Computed values

Compound & Space group & Case & Theory & Remark & Result & observed \\
\hline
HgMgSi2As4 & Ama2, #40 & - & DFT (PBEsol) & - & energy relative to the I-4 ordering 85.30 meV/atom & - \\
Ni7Al & Fm-3m & - & MEAM (force field) & - & compression modulus 182 GPa & - \\
Ru8Pt & I4/mmm, #139 & - & r2SCAN meta-GGA & - & average volume per atom 14 Å³ per atom & - \\
SnTa2S4Se2 & P3m1, #156 & (0001) biaxial strain, ε = +2.4% & r²SCAN+D3(BJ) & - & density of states within about 0.2 eV of the Fermi energy 0.683 states/eV per atom; ΔE vs. the undeformed cell 16.25 meV/atom; average in-plane stress (σxx + σyy)/2 (tensile > 0) 4.874 GPa & - \\
ZrCaPI & R3m, #160 & in the SrZrPI lattice & HSE06 hybrid DFT & - & computed electronic band gap 0.0 eV & - \\
ZrPt2Sn & P42/mmc & - & r²SCAN+SOC & - & average volume per atom 19 Å³ per atom & - \\
GaCuCl4 & P-1, #2 & - & r²SCAN+D3(BJ) & - & electron band mass 0.49 m_e & - \\
CaIrO3 & P6322 & +0.5% biaxial strain in the (0001) plane & OFR2 & - & density of states within about 0.2 eV of the Fermi energy 0.561 states/eV per atom; ΔE vs. the undeformed cell 0.520 meV/atom; average in-plane stress (σxx + σyy)/2 (tensile > 0) 0.994 GPa & - \\
WHfCSi & R3m, #160 & at 10 gigapascals & DFT-LDA & doubtful: the average over energy may be far from the value at the Fermi level itself, and can even change the other way & density of states within about 0.2 eV of the Fermi energy 0.322 states/eV per atom & - \\
HfSc5N5 & C2/m, #12 & at 6 gigapascals & r²SCAN+SOC & - & density of states within about 0.4 eV of the Fermi energy 0.270 states/eV per atom & - \\
Zr2In2Se3S3 & Pm, #6 & (001) biaxial strain, ε = +3% & r2SCAN meta-GGA & - & density of states within about 0.2 eV of the Fermi energy 0.667 states/eV per atom; ΔE vs. the undeformed cell 8.023 meV/atom; average in-plane stress (σxx + σyy)/2 (tensile > 0) 1.077 GPa & - \\
cubic Laves phase Os2Np & - & - & r2SCAN meta-GGA & - & polycrystalline shear wave velocity 1.621 km/s; elastic Debye temperature θD 208.9 K & - \\
Cr3C2 & P4/mbm, #127 & (110) biaxial strain, ε = +0.5% & r2SCAN meta-GGA & - & a-axis lattice constant 5.210 angstrom; c-axis length 3.112 angstrom; density 7.077 g cm⁻³; average nearest-neighbor distance 1.940 angstrom; shortest center-to-vertex distance in the Cr coordination polyhedron 2.110 angstrom; d_max from Cr to its first coordination shell 2.211 angstrom & unstrained Cr3C2 (Pnma): density 6.68 g/cm³ (288 to 298 K) \\
C14H12N2O4 & P-1, #2 & (001) biaxial strain, ε = +0.8% & HSE06+D3 & doubtful & directionally averaged hole effective mass (harmonic mean) 5.758 m_e & - \\
Bi4Cd4Sr3BaS2 & Amm2, #38 & - & SevenNet-l3i5 (machine-learned potential) & without LO-TO splitting & ω_max(Γ) 254 cm^-1 & - \\
Zn5Mg2Se2Te5 & R3m, #160 & - & r2SCAN meta-GGA & - & average volume per atom 28 Å³ per atom & - \\
Be4Pb3S3Te4 & R3m, #160 & in the Hg3Be4S3Te4 lattice & r2SCAN meta-GGA & - & average nearest-neighbor distance 2.393 angstrom; mean first-shell distance ⟨R⟩ for the Pb site 2.813 angstrom & - \\
InMnNb2 & P4/mmm, #123 & - & MACE-MPA-0 (machine-learned potential) & - & softest optical mode frequency at q = 0 (negative if unstable) 76.98 cm^-1 & - \\
Ni8PdAuSn2 & P-1 & - & DFT (PBEsol) & - & density of states within about 0.4 eV of the Fermi energy 1.312 states/eV per atom & - \\
Pt6MoNb & P4/mmm, #123 & (001) biaxial strain, ε = -0.5% & DFT (PBEsol) & - & a-axis lattice constant 3.920 angstrom; c-axis length 7.913 angstrom; density 18.57 g cm⁻³; average nearest-neighbor distance 2.772 angstrom; shortest center-to-vertex distance in the Nb coordination polyhedron 2.772 angstrom; d_max from Nb to its first coordination shell 2.782 angstrom & - \\
IrPb2O4 & P4/mmm, #123 & - & DFT (PBEsol) & - & average volume per atom 16 Å³ per atom & - \\
ZnCu2GeTe4 & Ama2, #40 & uniaxial strain ∥ [010]: +1.5%, transverse dimensions constant & SG4 & - & ΔE vs. the undeformed cell 1.494 meV/atom; uniaxial tensile stress (negative in compression) 1.260 GPa & - \\
HfCaCl6 & R-3, #148 & - & r2SCAN meta-GGA & - & GH 13.32 GPa; Hill-averaged Young's modulus 32.46 GPa; elastic stiffness c11 34.10 GPa; elastic stiffness c12 5.12 GPa; elastic stiffness c13 14.55 GPa & - \\
AlIn3P2Sb2 & Amm2, #38 & +1% axial strain in the [100] direction & PET-OMAD-S (machine-learned potential) & - & average volume per atom 28 Å³ per atom & - \\
SnMn2 & P-62m, #189 & ISPIN = 1 & DFT (PBEsol) & - & density of states within about 0.2 eV of the Fermi energy 1.744 states/eV per atom & - \\
Cs2MgMnAg2S4 & C222 & - & r2SCAN meta-GGA & - & net spin moment 0.5 μB per atom & - \\
Ga2IrTi5 & I4/mmm, #139 & - & MACE-MPA-0 (machine-learned potential) & - & average volume per atom 16 Å³ per atom & - \\
CrK3O8 & I-42m, #121 & - & DFT (PBEsol) & - & formation energy -1.2 eV/atom & - \\
CdPb3SSe3 & Imm2, #44 & +2% axial strain in the [100] direction & rVV10 & doubtful & electron band mass 0.24 m_e & - \\
vacancy-ordered double perovskite Rb2SeBr6 & - & -2.4% axial strain in the [111] direction & SevenNet-l3i5 (machine-learned potential) & - & average volume per atom 35 Å³ per atom & - \\
inverse Heusler CoFe2Ge & - & - & DFT-LDA & - & net spin moment 1.2 μB per atom & saturation moment per atom 1.35 μB (polycrystal, 5 K, SQUID magnetometry at 5 T) \\
Mo9Ta2 & C2/m, #12 & shear strain of +1.5% between the [001] and [010] directions & DFT-LDA & - & computed electronic band gap 0.0 eV & - \\